Simulation summary

CuAgIn₅Sn [P4mm], at 0.5 GPa by PBEsol → cell volume per atom 22 A^3/atom
Mg₂CdHg₃O₆ [R3], +1% biaxial strain in the (0001) plane by PBEsol → cell volume per atom 15 A^3/atom
NiZnGa₂ [P3̄m1], at 6 GPa by AM05 → cell volume per atom 15 A^3/atom
ZnSiN₂ [P2₁/c], -0.5% biaxial strain in the (001) plane by SevenNet-l3i5 (machine-learned potential) → cell volume per atom 11 A^3/atom
K₂CaC₂O₆ [R3̄m], -1.5% biaxial strain in the (0001) plane by PBE+D3 → cell volume per atom 14 A^3/atom; vs observed: unstrained K2CaC2O6 (R-3m): volume 13.76 Å³/atom (diffraction)
SnPtSe₄ [P3̄m1], -0.75% biaxial strain in the (0001) plane by rVV10 → cell volume per atom 24 A^3/atom
Ag₆GaSb [Pmm2] by PET-OMAD-S (machine-learned potential) → cell volume per atom 18 A^3/atom
TiNbCN [P3m1] by PBE → cell volume per atom 11 A^3/atom
WRe [Cmmm], +1% biaxial strain in the (100) plane by SevenNet-l3i5 (machine-learned potential) → cell volume per atom 16 A^3/atom
CuS [P6₃mc] by SevenNet-l3i5 (machine-learned potential) → cell volume per atom 18 A^3/atom; vs observed: CuS (P63/mmc): volume 16.96 Å³/atom (295 K, diffraction)
Zn2SnGeN4 [Pc], -1.5% biaxial strain in the (010) plane by PET-OMat-S (machine-learned potential) → cell volume per atom 13 A^3/atom
RuNi2Si6 [P-3m1] by PBEsol → cell volume per atom 14 A^3/atom